First-principles data

Ti2Si (10-10) surface [P-62m], film 5.9 angstroms in thickness by LDA (remark: doubtful: it includes the strain energy of another functional's geometry) -> surface energy σ 2.70 J m-2
BaNiSi (001) surface [Cmce], film 7.5 angstroms in thickness by BEEF-vdW (remark: doubtful: it includes the strain energy of another functional's geometry) -> surface energy σ 1.08 J m-2
Sn5Ge2Si9 [P1] by r2SCANh -> calculated energy gap between occupied and unoccupied states 0.025 eV
Zr3Ga3Al, (100) film, about 10 Å thick (on the ordered crystal's own axes), with Cd for the outermost Al by PBEsol -> E_vac − EF 3.91 eV
Ga8P3As3Sb2 [Amm2], neutral Ga vacancy (next to 4 P), 32-atom cell, from the pure elements by LDA (remark: doubtful: it includes the strain energy of another functional's geometry) -> defect formation energy 3.74 eV
ZrSi2O6 [C2/c], Ge at the Si position (GeSi), substituted fraction x = 1/8 by HSE06 -> calculated widest band gap in the vicinity of the Fermi level 6.821 eV, calculated energy gap between occupied and unoccupied states 6.821 eV
Ga2TeSe [P-1] by HSE06+D3(BJ) -> calculated widest band gap in the vicinity of the Fermi level 0.986 eV, calculated energy gap between occupied and unoccupied states 0.986 eV [experiment: GaTe0.5Se0.5 (alloy, monoclinic, C2/m): band gap 1.8 eV (nanostructure, photoluminescence)]
OsAl, (110) thin film, ~11 Å thick, outermost Os replaced by Fe by WC -> N(E) within ~0.2 eV of EF 0.838 states/eV per atom, spin polarization near EF -29.48 %, maximum local spin moment 2.245 μB
SrPd2In [R-3m], (11-20) surface, 11.5 Å film by PBEsol -> N(E) within ~0.2 eV of EF 0.542 states/eV per atom
Ti8C3N2 [C2/m] by PET-MAD-S 1.6 (machine-learned potential) -> bulk modulus B0 172 GPa
monoclinic ScOF (010) surface, film 10.2 angstroms in thickness by PBEsol -> surface energy σ 2.05 J m-2
SrLa2Bi9 [P4/mmm] by PBEsol -> N(E) within ~0.4 eV of EF 0.532 states/eV per atom
Sc4GeCBi [P21/m] by r2SCAN+D3(BJ) -> N(E) within ~0.4 eV of EF 0.584 states/eV per atom
Hf4Bi2AsP [P-3m1], neutral Hf vacancy (next to 3 P), 32-atom cell, from the pure elements by optB86b-vdW (remark: doubtful: it includes the strain energy of another functional's geometry) -> defect formation energy 2.57 eV
Ag3PTe2S2 [Pc] by r2SCAN -> heat of formation -0.12 eV atom⁻¹
GdTaO4 (010) surface [P2/c], film 10.9 angstroms in thickness by HSE06 -> IP 8.49 eV
Ra2ZnBi2 [C2/c], neutral interstitial Zn (Zn(i)), supercell of 30 atoms by M06-SX -> calculated widest band gap in the vicinity of the Fermi level 0.230 eV, calculated energy gap between occupied and unoccupied states 0.230 eV
AgBSe2 [P-1], two-dimensional crystal, 1-layer slab by LDA (remark: doubtful: it includes the strain energy of another functional's geometry) -> heat of formation 0.11 eV atom⁻¹
TaWS3Te [P1] by HSE06 -> N(E) within ~0.4 eV of EF 0.330 states/eV per atom
MgSn5Te6 (010) surface [C2/m], film 19.8 angstroms in thickness by r2SCAN -> IP 4.64 eV
NaHF2 [Pnnm] by HSE06+BSE -> EB of the lowest-lying direct exciton 2.362 eV, E_opt (first bright exciton) 7.306 eV, RI at 589 nm (incl. excitons) 1.358 [experiment: NaHF2 (R-3m): refractive index 1.331 (at 589 nm, greatest principal value)]
Y4SiSb2 [I-42d], Ti at the Y position (TiY), substituted fraction x = 1/16 by SevenNet-0 (machine-learned potential) -> substitutional energy 1.29 eV
Mg2NiAg [P4/mmm], (110) surface, 15.2 Å film by mBEEF -> N(E) within ~0.2 eV of EF 0.491 states/eV per atom
V2W5Mo5 [C2/m], neutral Mo vacancy (Vac(Mo)) (site 3 of 3), supercell of 36 atoms by r2SCAN -> mean outward NN displacement Δr around the defect -0.022 angstrom, maximum host-atom displacement 0.042 angstrom